| formula | space group | system | functional | remark | atomic volume [Å3/atom] | lab value |
|---|---|---|---|---|---|---|
| Ti-Rh-Pt-Cu compound TiRhPtCu | No. 47 | pressure: 6 GPa | PET-OMat-S (machine-learned potential) | - | 13.7 | - |
| V-Ag-Au compound V6AgAu | No. 200 | - | DFT (PBEsol) | - | 13.9 | - |
| TaMnPd2 | I4/mmm | - | PET-OMat-S (machine-learned potential) | not the ground state | 15.1 | - |
| ε1-tricopper germanide | - | - | PET-MAD-S 1.6 (machine-learned potential) | - | 12.3 | - |
| zinc hexafluorostannate | No. 148 | - | rMS-RPBEl | - | 15.3 | volume = 13.55 Å³/atom (diffraction) |
| In2B2N3As | No. 160 | - | DFT (PBEsol) | - | 12.8 | - |
| VCoGe2 (vanadium cobalt germanide) | No. 129 | (001) in-plane biaxial strain of +0.5% | DFT (PBEsol) | - | 13.3 | - |
| Ca-Zn-In compound CaZnIn | No. 12 | - | PET-OMAD-S (machine-learned potential) | - | 23.0 | - |
| Nb-W-Ru-Ni compound NbWRuNi5 | No. 25 | - | r2SCAN meta-GGA | - | 12.3 | - |
| Mn-Fe-Co compound MnFe6Co | No. 123 | -1.5% uniaxial deformation along [001] | SevenNet-l3i5 (machine-learned potential) | - | 11.4 | - |
| Zr2CoNiSi2 (zirconium cobalt nickel silicide) | No. 12 | +1.5% uniaxial deformation along [100] | PET-OMat-S (machine-learned potential) | - | 15.0 | - |
| Mg2Zn4S5Te | P3 | - | r2SCAN meta-GGA | - | 21.9 | - |
| CsZnCdBO3Cl2 | No. 146 | - | DFT (PBEsol) | - | 24.4 | - |
| NiZn2O4 (nickel zinc oxide) | No. 74 | (010) in-plane biaxial strain of -0.75% | SevenNet-0 (machine-learned potential) | - | 10.5 | - |
| Ca8BiAsTe4Br2 | No. 21 | - | PET-OMat-S (machine-learned potential) | - | 31.6 | - |
| zinc-blende cadmium monosulfide | No. 216 | - | HSE06 hybrid DFT | - | 25.6 | volume = 24.81 Å³/atom (diffraction) |
| Cd4HgS4Te | No. 8 | (001) in-plane biaxial strain of +0.8% | SevenNet-0+D3(BJ) (machine-learned potential) | - | 27.1 | - |
| Ta-Ru compound TaRu2 | No. 181 | pressure: 4 GPa | DFT (PBEsol) | - | 14.8 | - |
| Ru5Ge2Si3 | No. 10 | - | DFT (PBEsol) | - | 12.8 | - |
| Ti-Au compound TiAu4 | No. 87 | - | DFT (PBEsol) | - | 16.5 | - |
| CdHgS2 | R3m | - | rev-vdW-DF2 | - | 26.0 | - |
| InGa3As3Sb | No. 156 | - | SOGGA | - | 25.2 | - |
| Ta4CoRh | F-43m | - | MS-B86bl | not the ground state; doubtful | 16.9 | - |
| Mg2Ga2S5 (magnesium gallium sulfide) | No. 164 | - | rev-vdW-DF2 | - | 20.2 | - |
| MgHg2Zn2Te5 | Imm2 | - | HSE06 hybrid DFT | - | 32.4 | - |
| Ta-Rh compound Ta5Rh | No. 65 | +1% uniaxial deformation along [100] | r2SCAN meta-GGA | - | 17.2 | - |
| La2RhCuB2N2 | No. 115 | - | DFT (PBEsol) | - | 13.4 | - |
| Fe4GaAlN2 | P-6m2 | - | DFT (PBEsol) | - | 10.2 | - |
| PbMn2Cl6 (lead manganese chloride) | No. 162 | - | PET-OMat-S (machine-learned potential) | - | 26.3 | - |
| In3AlP2Sb2 | No. 35 | - | r2SCAN meta-GGA | - | 28.7 | - |
| Hf-Nb-Mn-Fe compound HfNbMnFe | No. 216 | - | PET-OMat-S (machine-learned potential) | - | 14.9 | - |
| Be4CdSe5 | P3m1 | - | HSE06 hybrid DFT | - | 19.1 | - |